DFT-PBEsol gives Si3C2Ge (space group Cm, No. 8) (at p = 9 GPa) a calculated bandgap energy of 0.00 eV. PBE+D3(BJ) predicts that In8Te2Se3S3 (space group P3m1, No. 156) has a V/N of 29.4 A^3/atom. DFT-PBEsol predicts that Cd3HgS2Se2 (space group Pmm2, No. 25) (ε_biax = -1.5% in the (100) plane) (remark: doubtful: the gap is so narrow that the bands may be inverted) has a hole effective mass (harmonic mean over directions) of 0.122 m_0. BLYP gives a sheet of BiGe2SbS5 (remark: doubtful: it includes the strain energy of another functional's geometry) a ΔEf of -0.18 eV atom⁻¹. GFN1-xTB (tight binding) predicts that SnSi5C6 (space group P3m1, No. 156) (uniaxially strained by +3% along [11-20]) has a V/N of 11.8 A^3/atom. MACE-MPA-0 (machine-learned potential) gives BeZnS2 (space group P-6m2, No. 187) a lowest ω_opt(Γ) (< 0 if imaginary) of -370.6 cm^-1. RPBE gives Y2ScAlN4 (space group P2/m, No. 10) a GH of 104.2 GPa, a Hill Young's modulus EH of 258.4 GPa, a ν_VRH of 0.240, a longitudinal sound velocity vl (polycrystalline) of 7.801 km s⁻¹ and a S-wave velocity of the polycrystalline material of 4.564 km s⁻¹. MACE-MPA-0 (machine-learned potential) gives KAsO2 (space group Pbcm, No. 57) (ε_biax = +2% in the (100) plane) a V/N of 20.1 A^3/atom. Experiment gives unstrained KAsO2 (Pbcm) a volume of 18.03 Å³/atom (diffraction). DFT (r2SCAN) predicts that MgCdSn2O4 (space group Pm, No. 6) has a V/N of 16.7 A^3/atom. DFT-PBE gives ScIn2GaN4 (space group P3m1, No. 156) (at p = 10 GPa) a lowest ω_opt(Γ) (< 0 if imaginary) of 61.40 cm^-1. DFT-PBEsol predicts that Cs2NaAlCl6 (space group Fm-3m, No. 225) has a GH of 13.93 GPa, a Hill Young's modulus EH of 34.98 GPa, a C11 of 44.13 GPa, a C12 of 13.70 GPa and a C44 of 13.14 GPa. DFT-PBEsol predicts that SrCaRu2O6 (space group I-42m, No. 121) (uniaxially strained by -1% along [100]) has a calculated bandgap energy of 0.00 eV. SevenNet-0 (machine-learned potential) gives Fe3Co4 (space group R-3m, No. 166) a C11 of 271.5 GPa, a C12 of 163.3 GPa, a C13 of 131.3 GPa, a C33 of 363.1 GPa and a C44 of -18.00 GPa. PBE+D3(BJ) gives zinc-blende GaN an average ε∞ of 6.109. Measurements on it find an electronic permittivity of 5.35 (zinc blende, single crystal, 300 K). PET-OMat-S+D3(BJ) (machine-learned potential) gives SnSSe (space group P3m1) (P3m1 order with 40% unlike pairs) a ΔEf of -0.45 eV atom⁻¹. PBE0 gives SnO2 (space group P3_121, No. 152) (ε_biax = -0.5% in the (10-10) plane) (remark: doubtful: the k-points may have missed a band edge, or a crossing of bands) a calculated bandgap energy of 4.17 eV. Experimentally, unstrained SnO2 (rutile, P42/mnm) has a band gap of 3.8 eV (powder, UV-vis-NIR diffuse reflectance). DFT-PBEsol gives Ge3Si5 (space group P3m1, No. 156) a calculated lowest direct band-gap energy E_dir of 0.496 eV. DFT (r2SCAN) gives HfW2MoN4 (space group P-3m1, No. 164) a V/N of 10.4 A^3/atom. revPBE gives Hf4S7Se (space group P3m1) (-0.75% biaxial strain in the (0001) plane) an electron band mass of 0.49 m_0. DFT-PBEsol gives WMoPdSi3 (space group Amm2, No. 38) a V/N of 13.9 A^3/atom. vdW-DF-cx predicts that ZrF (space group Fm-3m) (at 10 GPa) has an electronic DOS in a window of about ±0.2 eV centered on the Fermi energy of 0.791 states/eV per atom and a ⟨vF⟩ of 5.683 10⁵ m/s. rSCAN gives Ti4CN (space group I-4m2, No. 119) (ε_biax = +0.5% in the (001) plane) an electronic DOS in a window of about ±0.2 eV centered on the Fermi energy of 0.494 states/eV per atom, a strain energy per atom of 0.879 meV per atom and an average in-plane normal stress (+ tensile, − compressive) of 2.307 GPa. DFT-PBEsol predicts that InMnO3 (space group P6_3/mmc, No. 194) (-2.4% biaxial strain in (0001), no Poisson relaxation) (remark: not the ground state) has a calculated bandgap energy of 0.00 eV. DFT (r2SCAN) predicts that paraelectric hexagonal YGaO3 (at p = 3 GPa) has a calculated bandgap energy of 3.38 eV.